Computed values

| Compound | Space group | Case | Functional | Remark | Result | expt. |
|---|---|---|---|---|---|---|
| hexagonal BNi<sub>2</sub> | P6<sub>3</sub>/mmc | - | PET-OMat-S (machine-learned potential) | - | atomic volume 9.3 A^3/atom | BNi2 (I4/mcm): volume = 8.82 Å³/atom (diffraction) |
| Ti4NiAl | I422 | - | PBEsol | - | K<sub>0</sub> 130 GPa | - |
| ZrMoNiSi3 | Amm2 | on the lattice of ZrHfNiSi3 | HSE06 | - | D(E) averaged from about 0.2 eV below to about 0.2 eV above E<sub>F</sub> 0.347 states/eV per atom | - |
| monoclinic Br<sub>2</sub>Cl<sub>2</sub>Cs<sub>2</sub>InK | P2/m | - | LDA | - | CBM effective mass 0.61 mₑ | - |
| ZnCdO2 | P-6m2 | - | PBEsol | - | atomic volume 13.4 A^3/atom | - |
| orthorhombic CaMgN<sub>4</sub>Sr<sub>2</sub>Zn<sub>2</sub> | Amm2 | - | PBEsol | - | theoretical bandgap 0.34 eV | - |
| trigonal MgPd<sub>2</sub>SrZn<sub>2</sub> | P-3m1 | - | r2SCAN | - | atomic volume 20.1 A^3/atom | - |
| monoclinic N<sub>3</sub>PSr<sub>4</sub> | Cm | - | r2SCAN+SOC | - | D(E) averaged from about 0.4 eV below to about 0.4 eV above E<sub>F</sub> 0.522 states/eV per atom | - |
| orthorhombic GeHfTa | Fmmm | - | PBEsol | - | lowest optical-branch frequency at the BZ center (negative for an imaginary mode) 97.78 1/cm; λ<sub>e</sub>-ph 0.390; average distance an electron travels between collisions at room temperature 5.033 nm | - |
| cubic IrNbSi | F-43m | - | r2SCAN+SOC | - | CBM effective mass 0.23 mₑ | - |
| cubic AuPd<sub>6</sub>Pt | Fm-3m | - | SevenNet-l3i5 (machine-learned potential) | - | isotropic shear modulus μ (Hill approximation) 51.29 GPa; polycrystalline Young's modulus (Hill) 140.2 GPa; elastic tensor component C<sub>11</sub> 212.6 GPa; elastic tensor component C<sub>12</sub> 157.0 GPa; elastic tensor component C<sub>44</sub> 77.26 GPa; Voigt-Reuss-Hill Poisson ratio ν<sub>VRH</sub> 0.367 | - |
| KNaPb2Br6 | R3 | - | PET-OMat-S+D3(BJ) (machine-learned potential) | - | K<sub>0</sub> 20 GPa | - |
| monoclinic AlBrS | C2/m | - | r2SCAN+D3(BJ) | - | average distance from the Br site to the atoms in its nearest-neighbour shell 2.247 Å | - |
| monoclinic InK<sub>2</sub>O<sub>4</sub>Y | P2/m | - | MVS | doubtful | direction-averaged hole mass m<sub>h</sub> (harmonic mean) 1.353 mₑ | - |
| TaZr2Si3C6 | P3m1 | - | MS2 | - | atomic volume 12.9 A^3/atom | - |
| trigonal HfN<sub>6</sub>Ti<sub>4</sub>V | P3m1 | - | r2SCAN | - | formation energy per atom -1.78 eV/atom | - |
| tetragonal Al<sub>5</sub>NiY | P4/mmm | - | vdW-DF-cx | doubtful: it includes the strain energy of another functional's geometry | formation energy per atom -0.48 eV/atom | - |
| rhombohedral N<sub>2</sub>SiZn | R-3m | at a pressure of 8 GPa | PBEsol+D3(BJ) | - | theoretical bandgap 2.41 eV | - |
| cubic ordered Zr<sub>0.5</sub>Hf<sub>0.5</sub>V<sub>2</sub> | F-43m | - | HSE06 | - | lowest optical-branch frequency at the BZ center (negative for an imaginary mode) -138.1 1/cm | - |
| Rb₂KWS₄ | I4̄2m | - | r2SCAN | - | atomic volume 30.9 A^3/atom | - |
| tetragonal InNb<sub>5</sub> | P4/mmm | +2.4% (001) biaxial strain | AM05 | - | D(E) averaged from about 0.2 eV below to about 0.2 eV above E<sub>F</sub> 0.744 states/eV per atom; strain energy per atom 16.15 meV/atom; average in-plane stress (tensile positive) 6.196 GPa | - |
| rhombohedral ordered Ga<sub>0.6</sub>Al<sub>0.4</sub>P<sub>0.4</sub>Sb<sub>0.6</sub> | R3m | - | HSE06 | doubtful: it includes the strain energy of another functional's geometry | formation energy per atom -0.34 eV/atom | - |
| hexagonal Cu<sub>6</sub>GeZn | P-6m2 | - | LDA | - | atomic volume 11.6 A^3/atom | - |
| BiGaF6 | R-3 | +1% biaxial strain in the (11-20) plane | r2SCAN | - | lowest optical-branch frequency at the BZ center (negative for an imaginary mode) 109.9 1/cm | - |